In2GaPAs2 (space group P3m1), +1% uniaxial strain along [0001] by GGA-PBE → energy relative to the unstrained cell 0.885 meV/atom, uniaxial stress, positive in tension 0.998 GPa
CaMnAsBi (space group I4/mmm), biaxial ε∥ = +4.5%, (001) plane by r2SCAN meta-GGA → largest spin moment on one atom 3.985 μB
Ti8N5 (space group P-4m2), biaxial ε∥ = -1.5%, (100) plane by GGA-PBEsol → volume 11.1 Å³/atom
BiTe3 (space group R3m) by SCAN → density of states within about 0.2 eV of the Fermi level 0.630 states/eV per atom, mean Fermi velocity 7.908 10⁵ m/s
Fe2SiO4 (space group I-42m) by GGA-PBE (remark: not the ground state) → density of states within about 0.2 eV of the Fermi level 0.549 states/eV per atom, spin polarisation near the Fermi level -99.78 %, largest spin moment on one atom 3.709 μB; vs measured: Fe2SiO4 (Pnma): ordered moment = 4.41 μB (single crystal, for Fe, single-crystal neutron diffraction)
HfSiC2 (space group P3m1) by DFT-LDA → mean electron mass 0.34 m_e
Al5InN6 (space group P31m), biaxial ε∥ = -3%, (0001) plane by GGA-PBE (remark: without LO-TO splitting) → top optical phonon 786 cm-1
Hg2ZnTe3 (space group C2), under uniaxial strain of +0.5% in the [100] direction by r²SCAN+SOC → mean electron mass 0.24 m_e
ordered In0.5Ga0.25Al0.25N (space group Pm), under uniaxial strain of +2% in the [001] direction by GGA-PBEsol → lattice constant a 5.451 Å, lattice constant b 3.309 Å, lattice constant c 5.883 Å, density 5.982 g/cm³, mean distance to the nearest neighbour 1.970 Å, shortest distance from Ga to its first shell of neighbours 1.923 Å
ordered Ga1.5Al0.5O3 (space group R3), biaxial ε∥ = -0.8%, (0001) plane by PET-OMAD-S (machine-learned potential) → energy relative to the unstrained cell 1.809 meV/atom, mean in-plane stress, positive in tension -3.853 GPa
Sr2PbTiO6 (space group P4/mmm) by GGA-PBEsol → mean electron mass 0.21 m_e
beta-Mo2N, biaxial ε∥ = +3.6%, (001) plane by GGA-PBE → density of states within about 0.2 eV of the Fermi level 0.668 states/eV per atom
InGaAsSb (space group Pmm2), +0.8% biaxial strain in the (100) plane by GGA-PBEsol → volume 28.7 Å³/atom
Sr3Hf2ZrO9 (space group P-3m1) by GGA-PBEsol (remark: doubtful) → hole mass (harmonic mean over directions) 1.219 m_e
Ga3PSb2 (space group P3m1) by GGA-PBEsol → lattice constant a 4.168 Å, lattice constant c 10.23 Å, density 5.221 g/cm³, mean distance to the nearest neighbour 2.497 Å
rutile VO2 (space group P42/mnm) by GGA-PBEsol → lattice constant a 4.538 Å, lattice constant c 2.804 Å, density 4.769 g/cm³, mean distance to the nearest neighbour 1.905 Å, shortest distance from V to its first shell of neighbours 1.905 Å, longest distance from V to its first shell of neighbours 1.919 Å; vs measured: a = 4.53, c = 2.869 Å (rutile, tetragonal high-temperature phase), density = 4.65 g/cm³ (tetragonal, theoretical density)